{"compound": "rhombohedral AgCrSSe", "space_group": "R3m, no. 160", "system": "at the lattice parameters of NaCrSSe", "method": "PBE", "largest spin moment on one atom [μB]": 3.000}
{"compound": "cubic PbCaFeNbO6", "space_group": "F-43m, no. 216", "method": "LAK", "remark": "not the ground state", "largest spin moment on one atom [μB]": 4.180}
{"compound": "trigonal MnHgS2", "space_group": "P3m1, no. 156", "method": "PBEsol", "remark": "not the ground state", "largest spin moment on one atom [μB]": 4.262}
{"compound": "Y5Cr2B7", "space_group": "Cmmm", "method": "PBE", "largest spin moment on one atom [μB]": 1.020}
{"compound": "tetragonal K2NaMnF6", "space_group": "I4/mmm, no. 139", "system": "ε_biax = +1.2% in the (001) plane", "method": "PBE", "largest spin moment on one atom [μB]": 3.606, "energy relative to the unstrained cell [meV/atom]": 0.807, "mean in-plane stress, positive in tension [GPa]": 0.982}
{"compound": "MnPS3", "space_group": "C2/m", "system": "+2.4% biaxial strain in the (001) plane, other dimensions held", "method": "rev-vdW-DF2", "largest spin moment on one atom [μB]": 4.202, "energy relative to the unstrained cell [meV/atom]": 8.801, "mean in-plane stress, positive in tension [GPa]": 2.958, "lab value": "unstrained MnPS3 (C2/m): ordered moment = 4.43 μB (for Mn, by neutron diffraction)"}
{"compound": "tetragonal V5Cu4Ga4", "space_group": "I4/m, no. 87", "method": "PBE", "largest spin moment on one atom [μB]": 0.000}
{"compound": "orthorhombic Ni2AlAsO6", "space_group": "Cmcm, no. 63", "method": "PBE+U", "largest spin moment on one atom [μB]": 1.800}
{"compound": "orthorhombic MnSO4", "space_group": "Cmcm, no. 63", "system": "FM", "method": "mBJ", "largest spin moment on one atom [μB]": 4.637, "lab value": "MnSO4 (orthorhombic, Cmcm): ordered moment = 4.8 μB (for Mn, 4.2 K)"}
{"compound": "hexagonal LaPrCl6", "space_group": "P-6, no. 174", "system": "ε_biax = +0.8% in the (0001) plane", "method": "PBEsol", "largest spin moment on one atom [μB]": 1.914, "energy relative to the unstrained cell [meV/atom]": 0.296, "mean in-plane stress, positive in tension [GPa]": 0.340}
{"compound": "B2 PdMn", "method": "RPBE", "largest spin moment on one atom [μB]": 3.996, "lab value": "PdMn (CuAuI type, P4/mmm): ordered moment = 4.4 μB (for Mn, 298 K, neutron diffraction)"}
{"compound": "cubic CeB6", "space_group": "Pm-3m, no. 221", "method": "PBEsol", "largest spin moment on one atom [μB]": 0.512, "lab value": "ordered moment = 0.7 μB (CaB6 type, for Ce, 1.3 K)"}